Simulation summary

Ga8Te3Se3S2 [Pm] (+4.5% shear strain between [100] and [010]) was studied in HSE06@PBE, where its calculated band gap equals 1.12 eV.

When In0.5Ga0.5N (alloy, wurtzite, P63mc) is measured, the band gap is 1.75 eV (film, 295 K, optical absorption). ordered In0.5Ga0.5N [Cm, No. 8] (shear strain of +3.6% between the [100] and [010] directions) was studied in PBE0@PBE, where its calculated band gap equals 2.05 eV.

In the lab, Li3AlN2 (cubic, Ia-3) shows a band gap of 4.4 eV. Within HSE06@PBE, Li3AlN2 [I41/amd, No. 141] is found to have a calculated band gap of 1.44 eV.

Experiment gives PbWO4 (scheelite, I41/a) at ambient pressure a band gap of 3.9 eV. Within HSEsol, scheelite-type PbWO4 (under 6 GPa pressure) is found to have a calculated band gap of 4.01 eV.

Experimentally, unstrained PtAl (P213) has a band gap of 0 eV (a metal, no gap). Within DFT (PBE), PtAl [P4/mmm, No. 123] (using the PtFe cell parameters) is found to have a calculated band gap of 0.00 eV.

Mo4S3Se4Te [Cm, No. 8] (+0.8% axial strain in the [010] direction) was studied in GFN1-xTB (tight binding), where its calculated band gap equals 0.83 eV.

Within HSE03, Sr2ZrSnO6 [I4/m] is found to have a calculated band gap of 5.28 eV.

SrCaZr2O6 [I-42m, No. 121] was studied in HSE06@PBE, where its calculated band gap equals 5.67 eV.

When unstrained Si3N4 (amorphous) is measured, the band gap is 5.0 eV (298 K). Within DFT (PBE), Si3N4 [Fd-3m, No. 227] (using the Ge3N4 cell parameters) is found to have a calculated band gap of 2.62 eV.

Experimentally, HfO2 (phase not stated) has a band gap of 5.55 eV. HfO2 [P42/nmc, No. 137] was studied in WC, where its calculated band gap equals 4.57 eV.

Within r²SCAN+rVV10, ordered W0.75Mo0.25Te2 [P-6m2, No. 187] (+3% biaxial strain parallel to (0001), zero out-of-plane strain) is found to have a calculated band gap of 0.58 eV.

Al2SnO5 [Cmcm, No. 63] (+0.8% (001) biaxial strain) was studied in DFT (PBEsol), where its calculated band gap equals 3.18 eV.

In experiments on SiO2 (amorphous, fused silica), the band gap is 9.0 eV (298 K). beta-quartz SiO2 was studied in HSE06@PBE, where its calculated band gap equals 7.45 eV.

Within HSE06@PBE, LiC [Immm, No. 71] (+4.5% biaxial strain parallel to (001), zero out-of-plane strain) is found to have a calculated band gap of 4.79 eV.

Ta3SbO10 [P4mm] was studied in r2SCAN meta-GGA, where its calculated band gap equals 1.93 eV.

Experiment gives HfS2 (P-3m1) a band gap of 1.96 eV (n-type). 1T-HfS2 [P-3m1, No. 164] (+2% axial strain in the [1-100] direction) was studied in GW (G0W0 from LDA), where its calculated band gap equals 1.86 eV.

Within HSE06+D3(BJ), Mg2Pb [Fm-3m] (at 4.5 GPa) is found to have a calculated band gap of 0.28 eV.

ordered Ta0.25Nb0.75Bi [C2, No. 5] was studied in DFT (PBE), where its calculated band gap equals 0.00 eV.

Within HSE06@PBE, CsRbZrCl6 [F-43m, No. 216] is found to have a calculated band gap of 5.36 eV.

Within r2SCAN meta-GGA, Al2CTe [R3m, No. 160] (-3% axial strain in the [1-100] direction) is found to have a calculated band gap of 0.00 eV.

ordered NiGe0.125Si0.875 [Pm, No. 6] (+3% (100) biaxial strain) was studied in r2SCAN meta-GGA, where its calculated band gap equals 0.00 eV.

V2Mo2O11 [R-3m, No. 166] (-1.5% axial strain in the [0001] direction) was studied in PBE0, where its calculated band gap equals 2.44 eV.

Within r²SCAN+rVV10, NaLiCr2F8 [Immm] is found to have a calculated band gap of 2.71 eV.

Experiment gives Ga0.75Al0.25N (alloy, amorphous) an optical gap of 4.1 eV (film, from transmission cutoff near 300 nm, UV-visible transmission). Within PBE0@PBE, ordered Ga0.75Al0.25N [Cm, No. 8] (+3% biaxial strain parallel to (001), zero out-of-plane strain) is found to have a calculated band gap of 3.40 eV.

SnMoSSe3 [P3m1, No. 156] was studied in DFT (PBEsol), where its calculated band gap equals 0.00 eV.

Within HSE06@PBE, Sr2PdO3 [Immm, No. 71] (-1.5% (100) biaxial strain) is found to have a calculated band gap of 2.00 eV.

Within RPBE, antifluorite Li2Te [Fm-3m, No. 225] (under 2 GPa pressure) is found to have a calculated band gap of 2.57 eV.

Within DFT (PBEsol), Rb2CaZnF6 [P4/mmm, No. 123] (using the K2CaZnF6 cell parameters) is found to have a calculated band gap of 4.74 eV.

Within PBE0@PBE, ordered Ge1.5Si1.5N4 [R3, No. 146] (-0.75% axial strain in the [0001] direction) is found to have a calculated band gap of 5.07 eV.

Within GW (G0W0 from PBE), ordered Ga0.5Al0.5Sb [P3m1, No. 156] is found to have a calculated band gap of 0.79 eV.

Within HSE06@PBE, CsNaSn2Cl6 [P4/mmm] is found to have a calculated band gap of 1.05 eV.

Experiment gives unstrained CuNbO3 (C2/m) a band gap of 1.89 eV (powder, diffuse reflectance). CuNbO3 [R-3c, No. 167] (+2% biaxial strain parallel to (0001), zero out-of-plane strain) was studied in HSE06 hybrid DFT, where its calculated band gap equals 1.33 eV.